{"compound": "La₂Mn₂O₃Se₂", "space_group": "I4/mmm, #139", "system": "FM state", "method": "PBE", "average DOS within approximately ±0.2 eV of the Fermi level [states/eV per atom]": 0.247, "degree of spin polarisation around EF [%]": 36.56, "maximum atom-resolved spin moment [Bohr magnetons]": 4.225, "experimental value": "La2Mn2O3Se2 (tetragonal layered, I4/mmm): ordered moment 4.5 μB (for Mn, neutron powder diffraction)"}
{"compound": "TiWN₂", "space_group": "R3̄m, #166", "system": "at 3 GPa", "method": "r²SCAN+rVV10", "average DOS within approximately ±0.2 eV of the Fermi level [states/eV per atom]": 0.494, "average Fermi velocity [10⁵ m/s]": 6.223}
{"compound": "VSnPtSe₆", "space_group": "P3m1, #156", "method": "rev-vdW-DF2", "average DOS within approximately ±0.2 eV of the Fermi level [states/eV per atom]": 0.371, "degree of spin polarisation around EF [%]": 71.63, "maximum atom-resolved spin moment [Bohr magnetons]": 1.437}
{"compound": "Zr₅C₂N₃", "space_group": "C2/m, #12", "system": "same cell size and shape as Ti₅C₂N₃", "method": "LAK", "average DOS within approximately ±0.2 eV of the Fermi level [states/eV per atom]": 0.208}
{"compound": "GaB₃N₃As", "space_group": "Pmm2, #25", "method": "PBE+D3(BJ)", "remark": "doubtful: the k-mesh, or the interpolation on it, may be too coarse", "average DOS within approximately ±0.2 eV of the Fermi level [states/eV per atom]": 0.048}
{"compound": "CaAl₂", "space_group": "I4/mmm, #139", "system": "same cell size and shape as CaMg₂", "method": "LAK", "average DOS within approximately ±0.2 eV of the Fermi level [states/eV per atom]": 0.414}
{"compound": "T-La₂CuO₄", "space_group": "I4/mmm, #139", "system": "+3.6% equibiaxial strain in (110)", "method": "PBE", "average DOS within approximately ±0.2 eV of the Fermi level [states/eV per atom]": 0.156, "strain energy per atom [meV per atom]": 23.24, "mean in-plane stress σ∥ (positive = tensile) [GPa]": 7.291}
{"compound": "LaPd₅", "space_group": "P6/mmm, #191", "method": "PBEsol", "average DOS within approximately ±0.2 eV of the Fermi level [states/eV per atom]": 0.831}
{"compound": "HfVNb₂N₄", "space_group": "P2/m, #10", "system": "+1.6% equibiaxial strain in (100), other strain components zero", "method": "r2SCAN", "average DOS within approximately ±0.2 eV of the Fermi level [states/eV per atom]": 0.603, "strain energy per atom [meV per atom]": 10.81, "mean in-plane stress σ∥ (positive = tensile) [GPa]": 10.22}
{"compound": "MnFePtPd", "space_group": "Cmmm, #65", "method": "r2SCAN", "average DOS within approximately ±0.2 eV of the Fermi level [states/eV per atom]": 0.692, "degree of spin polarisation around EF [%]": -60.78, "maximum atom-resolved spin moment [Bohr magnetons]": 3.892}
{"compound": "ordered W₀.₅Mo₀.₅", "space_group": "Cmme, #67", "method": "LDA", "average DOS within approximately ±0.2 eV of the Fermi level [states/eV per atom]": 0.562, "average Fermi velocity [10⁵ m/s]": 7.484, "Voigt–Reuss–Hill shear modulus [GPa]": 144.2, "modulus of elasticity (Hill average) [GPa]": 375.0, "Poisson's ratio (Voigt–Reuss–Hill average)": 0.300, "longitudinal sound velocity vl (polycrystalline) [km s⁻¹]": 5.757}
{"compound": "TaWS₄", "system": "free-standing 2D crystal", "method": "PBE", "average DOS within approximately ±0.2 eV of the Fermi level [states/eV per atom]": 0.406}
{"compound": "FeCo₂", "space_group": "I4/mmm, #139", "method": "r2SCAN", "average DOS within approximately ±0.2 eV of the Fermi level [states/eV per atom]": 0.681, "average Fermi velocity [10⁵ m/s]": 4.435, "degree of spin polarisation around EF [%]": -63.47, "maximum atom-resolved spin moment [Bohr magnetons]": 2.900}
{"compound": "L12 MnNi3", "space_group": "Pm-3m", "method": "PBEsol", "average DOS within approximately ±0.2 eV of the Fermi level [states/eV per atom]": 1.149, "average Fermi velocity [10⁵ m/s]": 2.363, "degree of spin polarisation around EF [%]": 12.70, "Voigt–Reuss–Hill shear modulus [GPa]": 105.2, "modulus of elasticity (Hill average) [GPa]": 269.0, "elastic modulus C11 [GPa]": 287.7}
{"compound": "CaCu2Si2", "space_group": "I4/mmm", "system": "at 4 GPa", "method": "PBE", "average DOS within approximately ±0.2 eV of the Fermi level [states/eV per atom]": 0.293}
{"compound": "HfTi₂Si₃", "space_group": "Cmmm, #65", "method": "PW91", "average DOS within approximately ±0.2 eV of the Fermi level [states/eV per atom]": 0.522}